Simulation summary

Within PBEsol, a neutral vacant zinc site (Va_{Zn}) (site 2 of 2) in CuHf₄Zn₃ [P4/mmm, tetragonal] (32-atom cell, from the pure elements) is found to have an E_f of 1.77 eV. Within PBEsol, FeTa₂V [Pm3̄m, cubic] is found to have a DOS within ~0.4 eV of E_F of 0.803 states/eV per atom. A neutral vacant tellurium site (Va_{Te}) (4-fold site) in BaMo₆Te₈ [R3̄, rhombohedral] (30-atom cell) was studied in PBEsol (remark: doubtful: the average over energy may be far from the value at the Fermi level itself, and can even change the other way), where its DOS within ~0.4 eV of E_F equals 0.357 states/eV per atom. A (112̄0) slab of AsAuCa (about 11 Å thick (on the ordered crystal's own axes), with Sb for the outermost As) was studied in PBEsol, where its work function Φ equals 3.86 eV. Within r2SCAN+D3(BJ), a two-dimensional crystal of HfTe₆Ti₂ [P3̄1m, trigonal] (4 layers) (remark: doubtful) is found to have a work function Φ of 4.95 eV. Cu₂MgO₈P₂ [C2, monoclinic] was studied in r2SCAN+D3(BJ), where its largest on-site spin moment equals 0.731 μ_B. A neutral Cu-on-Sn antisite in CuSnBiSe3 [P21/m] (24-atom cell) was studied in RS-DDH, where its theoretical largest gap near E_F equals 0.492 eV, its theoretical energy of the lowest unoccupied state relative to the highest occupied state equals 0.238 eV, its total magnetization of the cell equals 1 μ_B and its largest on-site spin moment equals 0.238 μ_B. Pd substituting for Pt (site 4 of 5) in Pt5Cu3 [P1] (1 in 15) was studied in PET-OMat-S (machine-learned potential), where its ΔE_sub equals 0.03 eV. Se₃Sn [P2₁/m, monoclinic] was studied in rMS-RPBEl (remark: doubtful: it relaxed to a cell whose proportions differ from the given one's by over 8%), where its formation energy equals -0.06 eV atom⁻¹. Within r2SCAN+SOC, an IrPZr(100) slab [Pnma, orthorhombic] (13.0 Å film) is found to have a DOS within ~0.2 eV of E_F of 0.329 states/eV per atom. Within LDA, Ca substituting for Mg in MgLa2Cu4Si3 [P-4m2] (1 in 4) (remark: doubtful: it includes the strain energy of another functional's geometry) is found to have a ΔE_sub of 0.64 eV. The (110) surface of BaY2Ag3 [P4/mmm] (7.9 Å film) was studied in HSE06 (remark: doubtful: it includes the strain energy of another functional's geometry), where its surface formation energy equals 0.78 J/m2. The (010) surface of CdZnO2 [Pna21] (6.9 Å film) was studied in LDA, where its valence band maximum below the vacuum level equals 6.13 eV. BrRb [R3m, rhombohedral] was studied in LDA, where its mean atomic volume equals 37.3 Å³/atom. As measured, BrRb (Fm-3m) has a volume of 40.65 Å³/atom (diffraction). Within PBEsol, a (101̄0) slab of Al₆La₂Pd (about 10 Å thick (on the ordered crystal's own axes), with In for the outermost Al) is found to have a mean distance to the closest neighbouring atom of 2.701 Å, a geometric thickness (center to center of the outermost atoms) of 9.184 Å and a nearest-neighbor distance between a substituted site and the rest of the film of 2.794 Å. A (111) slab of Br₆Cs₂Mn (about 12 Å thick (on the ordered crystal's own axes), with Tl for the outermost Cs) was studied in LDA, where its valence band maximum below the vacuum level equals 6.54 eV.